## Pd2CuSn (P4/mmm, #123), at p = 2 GPa
SevenNet-l3i5 (machine-learned potential) results
atomic volume: 15.6 Å3/atom

## Nb3V5Ag (Imm2)
PET-OMat-S (machine-learned potential) results
atomic volume: 15.7 Å3/atom

## Ga2B2N3P (P3m1, #156)
r²SCAN+rVV10 results
atomic volume: 12.2 Å3/atom

## NbCo (Pnma, #62)
DFT-PBEsol results
atomic volume: 13.6 Å3/atom

## CS2 (carbon disulfide) (P4_2/mnm, #136), +1.5% isotropic strain within the (001) plane
r²SCAN+D3(BJ) results
atomic volume: 27.2 Å3/atom

## α-cristobalite germanium dioxide (P4_12_12, #92), under uniaxial strain of +1% in the [100] direction
DFT (r2SCAN) results
atomic volume: 14.8 Å3/atom
measured: unstrained GeO2 (P42/mnm): volume 9.26 Å³/atom (diffraction)

## Li2Ba2AsBi (P-6m2)
PET-OMat-S (machine-learned potential) results
atomic volume: 30.8 Å3/atom

## beta-NaFeO2-type zinc germanium nitride, under uniaxial strain of +1% in the [001] direction
DFT (r2SCAN) results
atomic volume: 11.5 Å3/atom
measured: unstrained ZnGeN2 (Pna21): volume 11.40 Å³/atom (diffraction)